NbCo2NiSi5 (space group P3m1), +1.5% uniaxial strain along [1-100] by GFN1-xTB (tight binding) => volume 15 Å³/atom
trigonal CoNi$_{4}$Al$_{5}$ (space group P3m1, trigonal) by LDA => magnetization M 0.1 μB per atom
Co2B (space group Fddd), spins alternating (100) planes by vdW-DF2 => magnetization M 0.0 μB per atom [measured: Co2B (I4/mcm): net moment 0.54 μB/atom (at a low temperature, by magnetometry, on a single crystal)]
orthorhombic Be$_{2}$Si$_{2}$P$_{3}$As (space group Fmm2, orthorhombic), P1 order with 67% unlike pairs by MN15 (remark: doubtful: it includes the strain energy of another functional's geometry) => energy per atom referenced to the C2 atomic arrangement 8.330 meV/atom
trigonal Zr$_{3}$TiAs$_{4}$ (space group P3m1, trigonal), at 7.5 GPa by PBEsol => volume 18 Å³/atom
TiCo6Pt5 (space group Cmmm) by SevenNet-l3i5 (machine-learned potential) => volume 13 Å³/atom
SnZrBr6 (space group C2/m) by rev-vdW-DF2 => minimum optical phonon frequency ω$_{min}$ at the Γ point (imaginary modes negative) 30.01 1/cm
Pt3S2Te2Se2, sheet, +1% biaxial strain in its plane by PBEsol => electron affinity 4.4 eV
Ta2Pt (space group I4/mmm) by revTPSS => formation enthalpy -0.4 eV/atom
orthorhombic Rh$_{2}$GaAs (space group Pmc2$_{1}$, orthorhombic) by MACE-MPA-0 (machine-learned potential) (remark: without LO-TO splitting) => highest optical phonon frequency at Γ 220 1/cm
tetragonal MgLa$_{2}$CoCd (space group P4/mmm, tetragonal) by AM05 => volume 26 Å³/atom
anticotunnite dilithium sulfide by PBEsol (remark: doubtful) => length of lattice vector c 7.179 Å
CoNiAgCu (space group Pmm2) by r2SCAN+rVV10 => formation enthalpy 0.3 eV/atom
orthorhombic MnCo$_{6}$Ga$_{6}$ (space group Immm, orthorhombic) by PBEsol => magnetization M 0.6 μB per atom
cubic FeCo$_{2}$Ga (space group Fm-3m, cubic), at 3 GPa by BEEF-vdW => electronic DOS in a window of about ±0.2 eV centered on the Fermi energy 0.271 states/eV per atom, average v$_{F}$ 6.199 10⁵ m/s, spin polarisation in the vicinity of the Fermi level 56.07 %, largest atomic spin magnetic moment 2.764 Bohr magnetons
tetragonal CaRhN (space group P4$_{2}$/mmc, tetragonal) by r²SCAN => lattice constant a 3.733 Å, length of lattice vector c 7.000 Å, D$_{calc}$ 5.344 g/cm³, average nearest-neighbor distance ⟨d$_{NN}$⟩ 2.097 Å